First-principles data

Within PET-OMat-S (machine-learned potential), rutile IrO₂ is found to have a volume per atom of 11.0 A^3/atom. In the lab, IrO2 (P42/mnm) shows a volume of 10.68 Å³/atom (diffraction).

Within SevenNet-0 (machine-learned potential), O₆Sn₂TiZr (Amm2) (+1.5% biaxial strain in the (001) plane, other dimensions held) is found to have an energy difference ΔE with respect to the unstrained lattice of 4.745 meV per atom and an average in-plane stress (σ_xx + σ_yy)/2 (tensile > 0) of 3.425 GPa.

N₂OSiTi (Cm) was studied in PBE, where its directionally averaged hole effective mass (harmonic mean) equals 1.600 m0.

Within PBE, O₄TiV (Cmmm) (on the lattice of ZrTiO4) is found to have a density of states N(E) averaged over approximately E_F ± 0.2 eV of 0.646 states/eV per atom, a spin polarisation in the vicinity of the Fermi level of 100 % and a largest single-site spin moment (m_max) of 0.922 μB.

Within r²SCAN, NbO₈Sc₂Ta (P2) (+4.5% shear strain between [010] and [100]) (remark: doubtful) is found to have a directionally averaged hole effective mass (harmonic mean) of 2.851 m0.

Within PBE, Al₅As₆Ga (P31m) is found to have an elastic Debye temperature θ_D of 366.8 K.

W3MoO12 (I4mm) (at 4 GPa) was studied in r²SCAN, where its cell length a equals 7.476 Å, its c-axis length equals 7.844 Å, its density equals 6.359 g/cc, its ⟨d_NN⟩ equals 1.816 Å, its shortest W–neighbor distance in the first coordination shell equals 1.742 Å and its longest W bond length in the first coordination shell equals 1.894 Å.

half-Heusler CoSbTi (-3% biaxial strain in the (111) plane, other dimensions held) was studied in PET-OMAD-S (machine-learned potential), where its energy difference ΔE with respect to the unstrained lattice equals 31.70 meV per atom and its average in-plane stress (σ_xx + σ_yy)/2 (tensile > 0) equals -11.11 GPa.

Sn2Ge3SiN8 (Pm) was studied in PET-MAD-S 1.6 (machine-learned potential), where its Voigt–Reuss–Hill shear modulus equals 64.09 GPa, its Young's modulus (Voigt–Reuss–Hill average) equals 167.2 GPa, its isotropic Poisson ratio (VRH) equals 0.305, its theoretical Vickers hardness (H_v, empirical model) equals 9.678 GPa, its longitudinal sound velocity v_l (polycrystalline) equals 6.546 km s⁻¹ and its shear sound speed (polycrystalline) equals 3.470 km s⁻¹.

NbTi2TaSi4 (Pmmm) (at 16 GPa) was studied in PBE, where its density of states N(E) averaged over approximately E_F ± 0.2 eV equals 0.517 states/eV per atom.

AgAuCuSn (P3m1) was studied in PET-OMAD-S (machine-learned potential), where its volume per atom equals 19.1 A^3/atom.

Within LDA, Cu₄HN (P4̄3m) (-1.2% biaxial strain in the (001) plane) is found to have a computed E_gap of 0.00 eV.